At the HSE06 level, an Al substitutional on Pb in PbGeI4 [C2/m] (25% Al) shows a calculated widest gap near the Fermi level of 1.411 eV, a calculated gap between filled and empty levels of 0.809 eV, a net spin moment of the cell of 1 μB and a largest spin moment on one atom of 0.283 μB.
At the HSE06 level, neutral Xe at an interstitial site in KNaTiF6 [P312] (27-atom cell) shows a calculated widest gap near the Fermi level of 5.719 eV and a calculated gap between filled and empty levels of 5.719 eV.
At the HSE06+D3(BJ) level, a neutral Ga vacancy (site 1 of 6) in Ga2TeS [Cm] (36-atom cell) shows a calculated widest gap near the Fermi level of 1.855 eV and a calculated gap between filled and empty levels of 0.000 eV.
At the HSE06+SOC level, Mn substituting for Li (11-fold site) in Li4CaSb2 [R-3m] (1 in 28) (remark: doubtful: the k-mesh, or the interpolation on it, may be too coarse) shows a calculated widest gap near the Fermi level of 0.625 eV and a net spin moment of the cell of 3.996 μB.
At the PBEsol level, a Re substitutional on Sn in strontium orthostannate (Sr2SnO4) [Cmce] (1 in 4) (remark: doubtful) shows a calculated widest gap near the Fermi level of 2.301 eV. As measured, undoped Sr2SnO4 (Cmce) has an optical gap of 4.6 eV (roughly, at an unstated temperature, by optical absorption).
According to HISS, a Cl substitutional on Se (site 4 of 4) in Se2F [P1] (4.17% Cl) (remark: doubtful) has a calculated widest gap near the Fermi level of 1.205 eV.
According to rev-vdW-DF2, SrH2O2 [Pnma] has a calculated widest gap near the Fermi level of 3.989 eV and a calculated gap between filled and empty levels of 3.989 eV.
At the HSE06 level, neutral In on the Ga site (site 1 of 2) in InGaN2 [Cc] (32-atom cell) shows a calculated widest gap near the Fermi level of 1.598 eV and a calculated gap between filled and empty levels of 1.598 eV. As measured, In0.5Ga0.5N (alloy, wurtzite, P63mc) has a band gap of 1.75 eV (film, 295 K, optical absorption).
At the PBEsol level, a Rh substitutional on Ge in rutile germanium dioxide (1 in 8) shows a calculated widest gap near the Fermi level of 0.955 eV and a calculated gap between filled and empty levels of 0.000 eV. Experiment gives undoped GeO2 (rutile, P42/mnm) a band gap of 4.68 eV (10 K, optical absorption).
At the HSE03 level, Hg substituting for In in YInO3 [Pnma] (1 in 8) shows a calculated widest gap near the Fermi level of 1.962 eV, a calculated gap between filled and empty levels of 1.156 eV, a net spin moment of the cell of 1 μB and a largest spin moment on one atom of 0.270 μB. In experiments on undoped YInO3 (P63cm), the band gap is 3.8 eV (powder, diffuse reflectance edge).
At the PBEsol level, Ti substituting for V in Rb2CuVS4 [Fddd] (1 in 4) shows a calculated widest gap near the Fermi level of 1.198 eV and a calculated gap between filled and empty levels of 0.000 eV.
According to PBEsol, a neutral O vacancy (4-fold site) in NaO2Br [P21/c] (32-atom cell) has a calculated widest gap near the Fermi level of 1.620 eV and a calculated gap between filled and empty levels of 1.620 eV.
According to PBEsol, a Sn substitutional on W (6-fold site) in La2W2O9 [P-1] (1 in 4) (remark: doubtful) has a calculated widest gap near the Fermi level of 2.554 eV.
At the r2SCAN+D3(BJ)-ATM level, a neutral Au vacancy in Rb4AuICl2 [P2/m] (32-atom cell) shows a calculated widest gap near the Fermi level of 3.002 eV and a calculated gap between filled and empty levels of 0.488 eV.
According to HISS+SOC, CsCaInBr6 [P312] has a calculated widest gap near the Fermi level of 4.580 eV and a calculated gap between filled and empty levels of 4.580 eV.
According to HSE06, S substituting for O (5-fold site) in orthorhombic SrSnO3 [Pnma] (8.33% S) has a calculated widest gap near the Fermi level of 2.531 eV and a calculated gap between filled and empty levels of 2.531 eV. In the lab, undoped SrSnO3 (Pnma) shows a band gap of 4.1 eV.